DFT results

According to PET-OMat-S (machine-learned potential), Pt3Ni3GeSi2 (I-4m2) ((001) biaxial strain, ε = +0.75%) has an atomic volume of 15 A^3/atom. At the PET-OMat-S (machine-learned potential) level, La3Rh2 (R-3) shows an atomic volume of 27 A^3/atom. According to CHGNet 0.3.0 (machine-learned potential), ScBiFe2O6 (R3) has an atomic volume of 12 A^3/atom. At the PBE level, Si2GeO6 (C222) shows an atomic volume of 15 A^3/atom. At the PBEsol level, Ti2SiGe (Pmmm) shows an atomic volume of 15 A^3/atom. At the r2SCAN level, Sc2AlN3 (P-3m1) shows an atomic volume of 10 A^3/atom. According to LDA, GeGa2Te4 (R-3m) ((0001) biaxial strain, ε = +0.8%) has an atomic volume of 26 A^3/atom. At the rev-vdW-DF2 level, Ge2As2Te5 (P-3m1) ((0001) biaxial strain, ε = +1%) shows an atomic volume of 28 A^3/atom. At the PBE level, V6CoNi6 (R-3m) shows an atomic volume of 12 A^3/atom. At the PBE level, RuCo2PdSi8 (P4/mmm) (at 8 GPa) shows an atomic volume of 14 A^3/atom. According to PBE, fcc barium has an atomic volume of 64 A^3/atom. In experiments on Ba (Im-3m), the volume is 62.50 Å³/atom (5 K, diffraction). At the GFN1-xTB (tight binding) level, LiTi3S6 (P-3m1) ((0001) biaxial strain, ε = +1%) (remark: doubtful: it relaxed to a cell whose proportions differ from the given one's by over 8%) shows an atomic volume of 16 A^3/atom.